Computed values

wurtzite CdO [P63mc], Ag substituting for Cd, under -1% of biaxial strain in the (0001) plane, 12.5% Ag
functional: r2SCAN0
net spin moment of the cell: 0.998 μB
largest spin moment on one atom: 0.303 μB

In$_2$CTe [R3m, #160], (11-20) face, 4.0 Å thin film
functional: PBE+D4
ionization potential: 5.0 eV

MgHgZnTe3 [P3m1], (11-20) surface, 4.5 Å film
functional: DFT-PBEsol
ionization potential: 5.4 eV

ordered K$_{0.5}$Na$_{0.5}$H [P4/mmm, #123], (110) face, 7.7 Å thin film
functional: DFT-HSE06
ionization potential: 4.3 eV

AgTlTe [Pnma, #62], (010) face, 7.4 Å thin film
functional: DFT-PBE
mean distance to the nearest neighbour: 2.934 Å
distance between the film's outermost nuclei: 5.193 Å
shortest distance between two atoms: 2.765 Å

LuScAsP [I-4m2, #119]
functional: DFT-PBE
formation energy: -1.5 eV/atom

NiSi2 [Fm-3m], (111) surface, 6.2 Å film
functional: DFT-PBE
work function: 4.5 eV
experimental value: NiSi2 (Fm-3m): work function = 5.03 eV

Fe$_2$CoNiB$_4$ [Pm, #6], Al replacing B (next to 2 B, 2 Co, 3 Fe and 2 Ni), 25% Al doping
functional: PW91
density of states within about 0.4 eV of the Fermi level: 0.586 states/eV per atom
spin polarisation near the Fermi level: -28.92 %
net spin moment of the cell: 2.203 μB
largest spin moment on one atom: 1.274 μB

FeCoNi [P3m1, #156]
functional: SevenNet-0 (machine-learned potential)
formation energy: 0.1 eV/atom

TaMo4, (0001) film, about 14 Å thick ({111} on the underlying cubic axes)
functional: DFT-r2SCAN
work function: 4.0 eV

ordered AlAs$_{0.5}$Sb$_{0.5}$ [P1, #1]
functional: DFT-r2SCAN
computed widest gap near the Fermi level: 0.963 eV
computed gap between filled and empty levels: 0.963 eV

L12 TaAl$_3$
functional: DFT-PBE
density of states within about 0.4 eV of the Fermi level: 0.558 states/eV per atom

VW$_2$NbS$_8$ [Pmm2, #25], neutral vanadium-on-W antisite defect (site 2 of 2), 24-atom supercell, referenced to the pure elements
functional: PBE+D3(BJ)
formation energy: 0.0 eV

TaTi [Pm-3m, #221]
functional: DFT (LDA)
remark: doubtful: it includes the strain energy of another functional's geometry
energy of mixing from Ta and Ti in the Im-3m structure: 43.25 meV/atom

1T-HfSe2 [P-3m1], Lu substituting for Hf, 1 in 9
functional: DFT (LDA)
remark: doubtful: it includes the strain energy of another functional's geometry
substitution energy: -0.3 eV

Cd$_3$S$_2$Se [P3m1, #156], (11-20) face, 8.5 Å thin film
functional: Stillinger-Weber (force field)
surface energy: 0.9 J/m2

paradamite (HZn$_2$AsO$_5$)
functional: MACE-MPA-0 (machine-learned potential)
volume: 12 Å³/atom
experimental value: volume = 11.64 Å³/atom (diffraction)

NbW [Cmmm], (010) surface, 6.8 Å film
functional: DFT-PBEsol
density of states within about 0.2 eV of the Fermi level: 1.078 states/eV per atom

SnPbGeSiO8 [P2]
functional: SevenNet-l3i5 (machine-learned potential)
bulk modulus: 178 GPa

ordered Sr$_{0.5}$Ca$_{0.5}$Si$_2$ [P2/c, #13]
functional: DFT-PBEsol
energy of mixing from SrSi2 and CaSi2 in the I41/amd structure: 5.407 meV/atom

Be$_4$NiSi [F-43m, #216]
functional: DFT-PBEsol
lattice constant a: 5.932 Å

BeCd$_4$Zn$_3$Te$_8$ [Pm, #6]
functional: DFT-PBE
computed widest gap near the Fermi level: 1.343 eV
computed gap between filled and empty levels: 1.343 eV

AlB$_3$N$_4$ [Pm, #6], Hg replacing Al, 1-in-4 replacement
functional: DFT (LDA)
remark: doubtful: it includes the strain energy of another functional's geometry
substitution energy: 6.2 eV

ordered Ga$_{0.5}$Al$_{0.5}$N [P3m1, #156], (11-20) face, 4.7 Å thin film
functional: PBE0@PBE
computed band gap: 3.6 eV